DFT results

Sb substituting for Sn (Sb_Sn) (5-fold site) in SrRh₂Sn₂ (space group Cmme, #67) (1 in every 12 substituted) was studied in r2SCAN+SOC (remark: doubtful: it includes the strain energy of another functional's geometry), where its substitution energy equals -0.32 eV.
Nb₃Mo₄ (space group R3̄, #148) was studied in vdW-DF2, where its density of states within about 0.4 eV of the Fermi level equals 0.635 states/eV per atom.
Pb substituting for Sn (Pb_Sn) in ZnAl₂SnO₆ (space group R3, #146) (1 in every 4 substituted) was studied in HSE06, where its calculated widest gap near the Fermi level equals 3.845 eV and its calculated gap between filled and empty levels equals 3.845 eV.
Within LDA, Co substituting for Cu (Co_Cu) in Ag₂CuVTe₄ (space group P4̄2m, #111) (1 in every 4 substituted) is found to have a net spin moment of the cell of 0.000 μB and a largest spin moment on one atom of 0.000 μB.
The (10-10) surface of Nb2CoAl3 (space group P63/mmc) (8.9 Å film) was studied in HSE06, where its density of states within about 0.2 eV of the Fermi level equals 0.363 states/eV per atom.
Neutral interstitial S (Sᵢ) in Cd₄ZnSSe₄ (space group R3m, #160) (cell size N_atoms = 30) was studied in r²SCAN, where its largest shift of a host atom equals 1.440 Å.
Within HSE06, F substituting for O (5-fold site) in Rb2Sb2Al2O7 (space group P-3m1) (1 in 14) is found to have a substitution energy of 0.02 eV.
Within r²SCAN, UMnO₄ (space group Imma, #74) is found to have a largest spin moment on one atom of 4.382 μB.
Zn₃Ga₅ (space group R3̄m, #166) was studied in PBEsol, where its bulk modulus equals 67 GPa.
A two-dimensional (2D) nanosheet of CdSbO₂F (space group P2₁/m, #11) (2 layers thick) was studied in r2SCAN+D3(BJ), where its electron affinity equals 3.98 eV.
A neutral vacancy on the Cu sublattice (V_Cu) (site 2 of 2) in NbCu₂ (space group P6₃/mmc, #194) (copper-rich, 36 atoms/cell) was studied in PBEsol, where its formation energy equals 1.82 eV.
Pb substituting for Ga in URhGa (space group P-62m) (16.7% Pb) was studied in TM, where its density of states within about 0.4 eV of the Fermi level equals 1.341 states/eV per atom, its spin polarisation near the Fermi level equals 50.69 %, its net spin moment of the cell equals 10.88 μB and its largest spin moment on one atom equals 1.837 μB.
The (11-20) surface of SrMg2As2 (space group P-3m1) (13.2 Å film) was studied in LDA (remark: doubtful: it includes the strain energy of another functional's geometry), where its surface energy equals 0.90 J/m2.
Within r2SCAN+SOC, Cl substituting for Se (Cl_Se) (next to 6 Pb) in Pb₄SnS₃Se₂ (space group Cm, #8) (1 in every 6 substituted) is found to have a calculated gap between filled and empty levels of 0.000 eV.
S substituting for I (S_I) in SrHOI (space group P6₃mc, #186) (1 in every 8 substituted) was studied in r²SCAN, where its substitution energy equals 2.34 eV.
Within PBEsol, Mn substituting for Ru (Mn_Ru) in Mg₂RuH₄ (space group Cmcm, #63) (1 in every 8 substituted) is found to have a substitution energy of 1.46 eV.
Within r²SCAN, Al₄AsP₃ (space group Pm3̄m, #221) (remark: doubtful) is found to have a density of states within about 0.4 eV of the Fermi level of 0.321 states/eV per atom.
Within HSE06, W₂RuPt (space group I4/mmm, #139) is found to have a calculated band gap of 0.00 eV.
Within rVV10, a sheet of GaTe (space group R-3m) (3 layers) is found to have an electron affinity of 4.49 eV.
Within N12, calcite-type FeBO₃ is found to have a largest spin moment on one atom of 3.635 μB. Experiment gives it an ordered moment of 4.7 μB (for Fe, 77 K).
Within PBEsol, CrSnO₂ (space group P6₃/mmc, #194) is found to have a spin polarisation near the Fermi level of 45.84 % and a largest spin moment on one atom of 2.550 μB.
Within PBEsol, a neutral vacancy on the Sb sublattice (V_Sb) in SrPt₅Sb (space group P1̄, #2) (cell size N_atoms = 42) is found to have a density of states within about 0.4 eV of the Fermi level of 0.663 states/eV per atom.
Within PBEsol, the (101) surface plane of RhPt₂ (space group I4₁/amd, #141) (slab thickness = 7.6 Å) is found to have a density of states within about 0.2 eV of the Fermi level of 1.738 states/eV per atom.
The (100) surface of TaCo4Ga3 (space group I4/mmm) (10.2 Å film) was studied in HISS, where its calculated band gap equals 0.00 eV.
Within r²SCAN, SmH₂ (space group Fm3̄m, #225) is found to have a volume of 14.3 Å³/atom. Experiment gives it a volume of 12.95 Å³/atom (diffraction).
The (100) surface plane of Ti₄CoCu₃ (space group I4mm, #107) (slab thickness = 4.3 Å) was studied in LDA (remark: doubtful: it includes the strain energy of another functional's geometry), where its surface energy equals 2.00 J/m2.
Nb5In (space group P4/mmm) was studied in HISS, where its density of states within about 0.2 eV of the Fermi level equals 0.639 states/eV per atom.
Within HISS, the (112̄0) surface plane of Fe₂CoNi (space group R3m, #160) (slab thickness = 7.4 Å) is found to have a largest spin moment on one atom of 3.373 μB.
Within HSE06, a neutral Li interstitial (Liᵢ) in Ga₃Al₂N₂P₃ (space group I4̄m2, #119) (50-site supercell, all Δμ = 0 relative to the elemental phases) (remark: doubtful: it includes the strain energy of another functional's geometry) is found to have a formation energy of -0.34 eV.
MoPt2 (space group Immm) was studied in vdW-DF3-opt1, where its density of states within about 0.2 eV of the Fermi level equals 0.632 states/eV per atom and its mean Fermi velocity equals 5.192 10⁵ m/s.
Within MACE-MPA-0+D3(BJ) (machine-learned potential), the (010) surface plane of Na₅InO₄ (space group Pmmn, #59) (slab thickness = 15.2 Å) is found to have a surface energy of 0.92 J/m2.
A neutral vacancy on the La sublattice (V_La) (site 3 of 3) in La₃Ti₄O₁₂ (space group Amm2, #38) (cell size N_atoms = 38) was studied in r2SCAN+D3(BJ), where its density of states within about 0.4 eV of the Fermi level equals 0.428 states/eV per atom.